[PBEsol] Ca2CoPt3 (R-3m) (remark: not the ground state): elastic stiffness c13 = 77.52 GPa, elastic stiffness c33 = 230.4 GPa, elastic stiffness c44 = 45.95 GPa, highest spin moment of any atom = 1.353 μ_B, ν (Hill average) = 0.293, polycrystalline longitudinal sound velocity = 4.282 km s⁻¹
[MACE-MPA-0 (machine-learned potential)] Ga5As2Sb3 (R-3m): lowest optical phonon frequency at Γ (imaginary shown as negative) = 39.02 1/cm
[LDA (VWN)] Fe4TiSc (F-43m, No. 216) (remark: doubtful): magnetic moment = 1.0 μ_B/atom
[r2SCAN] Mg2Ge4S3Se3 (Cm): direction-averaged hole mass m_h (harmonic mean) = 0.314 m_e
[LC-ωPBE] LiKTe (P4/nmm, No. 129): calculated VBM–CBM gap = 7.8 eV
[LDA] AlTaTiC (P-3m1, No. 164) (remark: doubtful: it includes the strain energy of another functional's geometry): energy relative to the P63mc phase = 34.22 meV/atom
[PET-OMat-S (machine-learned potential)] Al3RhRu2 (P4/mmm, No. 123) (remark: without LO-TO splitting): ω_max(Γ) = 346 1/cm
[HSE06+D3(BJ)] ThOHBr (R-3m, No. 166) (remark: without LO-TO splitting): ω_max(Γ) = 1351 1/cm
[r2SCAN] AlB3N4 (P-43m, No. 215) (remark: without LO-TO splitting): ω_max(Γ) = 1045 1/cm
[PBEsol] Zn2Mg3Se5 (I-4m2, No. 119): incompressibility = 54 GPa
[PBEsol] Al2GaN2P (P21, No. 4): volume = 13 Å^3/atom
[PET-MAD-S 1.6+D3(BJ) (machine-learned potential)] Cd3SSe2 (Imm2, No. 44): volume = 27 Å^3/atom
[CHGNet 0.3.0 (machine-learned potential)] tetragonal barium peroxide (I4/mmm, No. 139): volume = 17 Å^3/atom [expt.: volume 16.52 Å³/atom (diffraction)]
[PBEsol] HgMgTe2 (C2/m, No. 12): volume = 29 Å^3/atom
[PBEsol] Rh2HfLa (P4/mmm, No. 123): electron-phonon resistivity at 300 K = 57 μΩ-cm
[PET-MAD-S 1.6+D3(BJ) (machine-learned potential)] Ga2In3Sb5 (Cm, No. 8): formation energy per atom = -0.2 eV/atom
[PET-OMat-S (machine-learned potential)] Hg4Se2STe (Pm, No. 6): volume = 31 Å^3/atom
[PBEsol] BaS (barium sulfide) (R3m, No. 160): lowest optical phonon frequency at Γ (imaginary shown as negative) = 67.42 1/cm, average lattice thermal conductivity at 300 K = 3.747 W m-1 K-1, 300 K lattice thermal conductivity (LTC) transverse to the c axis = 3.790 W m-1 K-1, lattice thermal conductivity in the c direction at 300 K = 3.660 W m-1 K-1, mean phonon thermal conductivity κ_ph at 300 K, excluding phonon-isotope scattering = 3.761 W m-1 K-1
[MACE-MPA-0 (machine-learned potential)] Cs3La3Te5S (Cm): shear sound speed (polycrystalline) = 1.669 km s⁻¹, Debye temperature (elastic) = 157.9 K
[HSE06+D3(BJ)] IrCrSe (Cmcm, No. 63), lattice parameters set to CrIrTe values (remark: without LO-TO splitting): ω_max(Γ) = 371 1/cm
[SevenNet-l3i5 (machine-learned potential)] RuMoTaV (P4mm, No. 99): Hill-averaged shear modulus G_H = 57.64 GPa, Young's modulus E in the Hill approximation = 161.0 GPa, elastic stiffness c11 = 325.0 GPa, elastic stiffness c12 = 239.3 GPa, elastic stiffness c13 = 215.7 GPa, elastic stiffness c33 = 343.0 GPa
[PBEsol] ZnLi2GeSe4 (I-42m, No. 121): lowest optical phonon frequency at Γ (imaginary shown as negative) = 65.80 1/cm
[PET-OMAD-S (machine-learned potential)] CaTe2 (I4/mcm): Hill-averaged shear modulus G_H = 24.62 GPa, Young's modulus E in the Hill approximation = 61.15 GPa, elastic stiffness c11 = 73.70 GPa, elastic stiffness c12 = 41.51 GPa, elastic stiffness c13 = 20.53 GPa, elastic stiffness c33 = 54.28 GPa
[r2SCAN] Li2RbCsSe2 (P4mm, No. 99) (remark: doubtful: two programs disagree under PBEsol): n_e − n_o = -0.052